crystal	space group	case	functional	remark	result	expt.
Ni2Cu7	P-31m	-	r2SCAN	-	mean density of states in a window of roughly ±0.2 eV centred on E_F 0.497 states/eV per atom; VRH shear modulus G 66.09 GPa; modulus of elasticity (Hill average) 176.5 GPa; elastic stiffness constant C11 297.2 GPa; elastic stiffness constant C12 134.4 GPa; elastic stiffness constant C13 107.3 GPa	-
NaMnAs	P4/nmm	-	rev-vdW-DF2	not the ground state	mean atomic volume 17.7 Å³/atom	-
Zn2Hg2SSe3	P-42_1m	-	HSE06	-	lowest photon energy hν with α ≥ 10 μm⁻¹ 2.429 eV; optical reflectance for 589 nm light 22.20 %; extinction coefficient k at 589 nm 0.334; optical constant n at 193 nm 2.735; extinction coefficient k at 193 nm 1.741	-
C2H7N3Se2	P-1	-	vdW-DF2	-	theoretical direct band gap 0.989 eV	-
IrTl2BiO8	Cmmm	-	TM	-	mean density of states in a window of roughly ±0.4 eV centred on E_F 0.240 states/eV per atom; spin polarization near E_F 29.99 %; largest on-site spin moment 0.901 Bohr magnetons	-
CuInTe2	Pmn21	-3% biaxial strain in the (001) plane	r2SCAN	-	mean atomic volume 29.7 Å³/atom	unstrained CuInTe2 (I-42d): volume 29.33 Å³/atom (diffraction)
V6CrGe	Pm-3	pressurized to 9 GPa	rev-vdW-DF2	-	mean density of states in a window of roughly ±0.2 eV centred on E_F 0.808 states/eV per atom	-
ScPb2TaO6	P4/mbm	-2% uniaxial strain along [100]	r2SCAN	-	mean atomic volume 13.3 Å³/atom	-
HfVSnS6	P3m1	FM state	rev-vdW-DF2	-	ΔE_f -1.02 eV atom⁻¹	-
Sc2TaCo	Imm2	-	PBEsol	-	mean atomic volume 17.6 Å³/atom	-
CoPtZrSi2	F222	-	PET-OMat-S (machine-learned potential)	without LO-TO splitting	maximum zone-center phonon frequency (no LO-TO splitting) 511 1/cm	-
Hg2Zn2STe3	R3m	-	PET-OMAD-S (machine-learned potential)	-	VRH shear modulus G 14.84 GPa; modulus of elasticity (Hill average) 40.19 GPa; elastic stiffness constant C11 64.60 GPa; elastic stiffness constant C12 33.89 GPa; elastic stiffness constant C13 33.46 GPa; elastic stiffness constant C33 86.51 GPa	-
SrRu2GeAs	Cm	-	rSCAN	doubtful: it includes the strain energy of another functional's geometry	ΔE vs. I4mm order 3.684 meV per atom	-
SrNiCoSn2	P4/nmm	+0.5% (001) biaxial strain	r2SCAN	-	unit cell dimension a 4.550 Å; c lattice constant 10.00 Å; ρ 7.101 g cm⁻³; mean nearest-neighbour (NN) spacing 2.712 Å; shortest bond length from Ni to its first coordination sphere 2.573 Å; d_max from Ni to its first coordination shell 2.573 Å	-
chlorotrifluoromethane (CClF3)	Cmc2_1	pressurized to 4.5 GPa	DD-r2SCANH	-	theoretical energy band gap 11.71 eV	-
WNi7	P-6m2	uniaxial strain ∥ [1-100]: +3%	PET-OMat-S (machine-learned potential)	-	E_strain 7.611 meV per atom; uniaxial stress (tension positive) 7.127 GPa	-
C18H14O2Se2	P-1	pressurized to 1 GPa	rVV10	-	mean atomic volume 10.0 Å³/atom	-
Hf3Zr3VBi2	P-62m	-	HSE06	-	ΔE_f -0.29 eV atom⁻¹	-
Al2CuInO5	P3m1	-	revTPSS	doubtful: it includes the strain energy of another functional's geometry	ΔE_f -1.84 eV atom⁻¹	-
Mn2Ge	P63/mmc	no spin	WC	doubtful: it includes the strain energy of another functional's geometry	energy relative to the FM-initialized state 238.6 meV per Mn atom	-
SrRuTeO6	P312	-1.5% (0001) biaxial strain	SCAN	-	theoretical energy band gap 0.50 eV	-
sodium monouranate (Na2UO4)	Cmmm	-	LDA+U	-	theoretical energy band gap 3.25 eV	-
SrCaCo4C4	I422	-	HSE06	-	mean density of states in a window of roughly ±0.2 eV centred on E_F 0.292 states/eV per atom	-
plutonium(III) oxysulfide (Pu2O2S)	P-3m1	uniaxial strain ∥ [0001]: +2.4%	HSE06	-	total magnetic moment per atom 2.00 μB/atom	-
CuAl	Pm-3m	-	EAM (force field)	-	mean atomic volume 14.0 Å³/atom	CuAl (C2/m): volume 14.03 Å³/atom (diffraction)
MgTiN2	I-42d	-	r2SCAN	without LO-TO splitting	maximum zone-center phonon frequency (no LO-TO splitting) 778 1/cm	-
Ti4InPbN2	P-6m2	-3.6% (0001) biaxial strain	r2SCAN-L	-	mean density of states in a window of roughly ±0.2 eV centred on E_F 0.570 states/eV per atom; E_strain 18.75 meV per atom; average in-plane normal stress (+ tensile, − compressive) -6.133 GPa	-
TiAuAg	I4mm	in the unit cell of ScAuAg	TM	-	total magnetic moment per atom 0.19 μB/atom	-
Zn2SnSSe2	Imm2	-	optB88-vdW	-	ΔE_f -0.48 eV atom⁻¹	-
NbIrSi	Pnma	-	PET-MAD-S 1.6 (machine-learned potential)	-	VRH shear modulus G 104.7 GPa; modulus of elasticity (Hill average) 272.6 GPa; Poisson's ratio ν_H in the Hill approximation 0.302; polycrystalline P-wave velocity 5.600 km/s; aggregate shear-wave velocity V_S 2.983 km/s; Debye temperature from elastic wave velocities 404.7 K	-
cobalt pyrophosphate (Co2P2O7)	P2_1/c	-	optB88-vdW	-	total magnetic moment per atom 0.55 μB/atom	-
IrSi2	Fm-3m	-	sX-LDA	-	mean atomic volume 14.7 Å³/atom	-